| crystal | symmetry | system | measured | functional | remark | result |
|---|---|---|---|---|---|---|
| CdSn₂IBr₅ | No. 8 | - | - | DSH | - | calculated band gap 3.7 eV |
| K₂NaSb | No. 216 | - | - | MACE-MPA-0 (machine-learned potential) | - | bulk modulus 13 GPa |
| BeZnS2 | P-4m2 | - | - | PET-MAD-S 1.6 (machine-learned potential) | - | elastic Debye temperature 485.0 K |
| hexagonal chromium disilicide | - | - | band gap = 0.35 eV (C40, single crystal) | PBEsol+DMFT | - | calculated band gap 0.3 eV |
| Ca₄La₄IrRu | No. 139 | -0.5% biaxial strain in the (001) plane | - | r²SCAN | - | lattice constant a 7.823 Å; lattice constant c 11.88 Å; density 4.608 g/cm³; mean distance to the nearest neighbour 3.016 Å; shortest distance from Ru to its first shell of neighbours 2.729 Å; longest distance from Ru to its first shell of neighbours 2.998 Å |
| Ta₂Mo₂GeSi | No. 99 | - | - | HSE06 | - | lowest optical phonon at the zone centre (negative if imaginary) 93.24 cm⁻¹ |
| VSe₄ | No. 124 | - | - | SG4 | - | density of states within about 0.2 eV of the Fermi level 0.314 states/eV per atom; shear modulus (Hill average) 35.51 GPa; Young's modulus (Hill average) 88.33 GPa; elastic constant C11 129.8 GPa; elastic constant C12 28.42 GPa; elastic constant C13 18.15 GPa |
| BiSb₃Se₆ | No. 6 | - | - | r2SCAN+D3(BJ) | - | lowest optical phonon at the zone centre (negative if imaginary) 42.69 cm⁻¹ |
| Ti₄N | No. 65 | - | - | WC | - | density of states within about 0.2 eV of the Fermi level 0.721 states/eV per atom |
| TiPd2Sn | I4/mmm | - | Debye temperature = 237 K (polycrystal, calorimetric, low-temperature specific heat) | PBEsol | - | elastic Debye temperature 220.8 K |
| NbGa | No. 63 | -1.5% biaxial strain in the (010) plane | - | PBEsol | - | mean Fermi velocity 4.649 10⁵ m/s; energy relative to the unstrained cell 7.743 meV/atom; mean in-plane stress, positive in tension -5.167 GPa |
| Ti₅NbN₆ | No. 164 | - | - | HSE06 | - | volume 10 Å³ per atom |
| Mg₅S₄Se | No. 160 | - | - | MACE-MPA-0 (machine-learned potential) | without LO-TO splitting | highest zone-center phonon frequency 399 cm⁻¹ |
| La2PtCuN | P4/mmm | - | - | PET-OMat-S (machine-learned potential) | - | formation energy -0.9 eV per atom |
| rhodium monoboride | No. 194 | - | - | PET-OMAD-S (machine-learned potential) | - | shear modulus (Hill average) 124.2 GPa; Young's modulus (Hill average) 325.9 GPa; elastic constant C11 465.9 GPa; elastic constant C12 225.5 GPa; elastic constant C13 212.7 GPa; elastic constant C33 387.0 GPa |
| CaSn₂Sb | No. 123 | -1.5% biaxial strain in the (001) plane | - | HSE06 | doubtful | mean Fermi velocity 7.822 10⁵ m/s; energy relative to the unstrained cell 2.925 meV/atom |